Simulation summary

Ga4AlBN6 (P3m1) was studied in GGA-PBEsol, where its volume equals 10.3 Å3/atom.
Within GGA-PBEsol, Ca4As2Se (P-6m2) is found to have a volume of 36.0 Å3/atom.
hexagonal ordered Si0.25Ge0.75 (P-6m2, hexagonal) was studied in Tersoff (force field), where its volume equals 21.9 Å3/atom.
orthorhombic AlNbZrLu (Pmm2, orthorhombic) was studied in PET-MAD-S 1.6 (machine-learned potential), where its volume equals 21.0 Å3/atom.
Within CHGNet 0.3.0 (machine-learned potential), delafossite copper(I) chromite (remark: not the ground state) is found to have a volume of 11.5 Å3/atom. Measurements on it find a volume of 10.91 Å³/atom (diffraction).
rhombohedral Ru8Nb2TaTi (R3m, rhombohedral) was studied in PET-OMat-S (machine-learned potential), where its volume equals 15.6 Å3/atom.
Within PET-OMat-S (machine-learned potential), monoclinic ordered In0.25Ga0.375Al0.375N (Pm, monoclinic) (Pm order with 43% unlike pairs) is found to have a volume of 12.3 Å3/atom.
Within SevenNet-0 (machine-learned potential), BaAl2HfO6 (I-42m) is found to have a volume of 11.0 Å3/atom.
tetragonal Mn2TmB2C (I4/mmm, tetragonal) was studied in SevenNet-l3i5 (machine-learned potential) (remark: doubtful: it relaxed to a cell whose proportions differ from the given one's by over 8%), where its volume equals 11.0 Å3/atom.
Within GGA-PBEsol, monoclinic Ge2HfN4 (Cc, monoclinic) is found to have a volume of 11.7 Å3/atom.
Within r²SCAN, cubic BiInLi2 (Fm-3m, cubic) (at 2 GPa) is found to have a volume of 20.9 Å3/atom.
orthorhombic VIn2PO8 (Amm2, orthorhombic) (+1.2% biaxial strain in the (001) plane) was studied in rev-vdW-DF2, where its volume equals 13.3 Å3/atom.
Within PET-OMat-S (machine-learned potential), InAl4As3Sb2 (R3m) is found to have a volume of 27.3 Å3/atom.
Within GFN1-xTB (tight binding), monoclinic SnGeSi (Cm, monoclinic) is found to have a volume of 25.8 Å3/atom.
Within PET-OMAD-S+D3(BJ) (machine-learned potential), trigonal ordered In0.5Ga0.5N (P3m1, trigonal) (-1.2% uniaxial strain along [0001]) is found to have a volume of 13.1 Å3/atom.
4H-SiC (P63mc) (-1.2% biaxial strain in the (0001) plane) was studied in WC, where its volume equals 10.2 Å3/atom. Experiment gives unstrained SiC (R3m) a volume of 10.33 Å³/atom (diffraction).